Calculated properties

1. β-NaFeO2-type zinc germanium nitride: DFT-PBEsol V/N 12 Å^3/atom; vs lab value: volume 11.40 Å³/atom (diffraction)
2. VMoCl6 (P-31m), +2% biaxial strain in the (10-10) plane: rVV10 unit cell dimension c 5.957 Å, volumetric mass density 3.069 g/cm³, average distance from each atom to its closest neighbor 2.419 Å, shortest V–neighbor distance in the first coordination shell 2.414 Å, first-shell V bond distance (max.) 2.418 Å, lattice strain perpendicular to the (10-10) planes -0.832 %
3. Na3CoO3 (I-43m), -2.25% uniaxial strain along [001], other dimensions held: DFT-PBE calculated electronic band gap 0.7 eV
4. TiO2(B) (C2/m), at 2 GPa: GFN1-xTB (tight binding) V/N 10 Å^3/atom; vs lab value: TiO2 (P42/mnm) at ambient pressure: volume 10.41 Å³/atom (diffraction)
5. Mo4S7Se (Cm): r2SCAN+rVV10 (remark: doubtful: it includes the strain energy of another functional's geometry) formation energy from the elements -1.0 eV/atom
6. Mo2CoNiSi8 (P2/m): PET-OMat-S (machine-learned potential) softest optical mode frequency at q = 0 (negative if unstable) -67.54 cm⁻¹
7. Al4PAs2Sb (Pmm2): DFT-PBEsol calculated electronic band gap 0.6 eV
8. Co2GaO4 (I41/amd): PBE+U V/N 11 Å^3/atom
9. ZrTi7N8 (C2/m), -0.5% biaxial strain in the (001) plane: DFT-PBEsol N(E) within ~0.4 eV of EF 0.395 states/eV per atom, energy difference ΔE with respect to the unstrained lattice 0.908 meV per atom, mean in-plane stress (negative in compression) -2.799 GPa
10. HgZn3Se2Te2 (Pmm2), +1.5% uniaxial strain along [100]: PBEsol+D3(BJ) effective mass of electrons 0.04 m₀
11. Ti3MoSe4Te4 (P3m1), on the lattice of W3MoSe4Te4: rev-vdW-DF2 calculated electronic band gap 0.0 eV
12. TiWSi4 (Amm2): DFT-PBE volumetric mass density 6.720 g/cm³, average distance from each atom to its closest neighbor 2.568 Å, cell parameter a 3.889 Å, b lattice parameter 3.382 Å, unit cell dimension c 12.93 Å, average distance from the W site to its 10 nearest neighbors 2.639 Å
13. AlB3As4 (P-43m), on the lattice of AlB3P4: DFT-r2SCAN calculated electronic band gap 0.9 eV
14. MoTe2, sheet, -1% biaxial strain in its plane: DFT-HSE06 E_vac − E_CBM 3.5 eV
15. CdGeS2 (I4/mcm): PBE+D3(BJ) calculated electronic band gap 0.0 eV
16. MgZnF4 (P-421m), -1% biaxial strain in the (001) plane: SevenNet-0+D3(BJ) (machine-learned potential) energy difference ΔE with respect to the unstrained lattice 1.122 meV per atom, mean in-plane stress (negative in compression) -1.583 GPa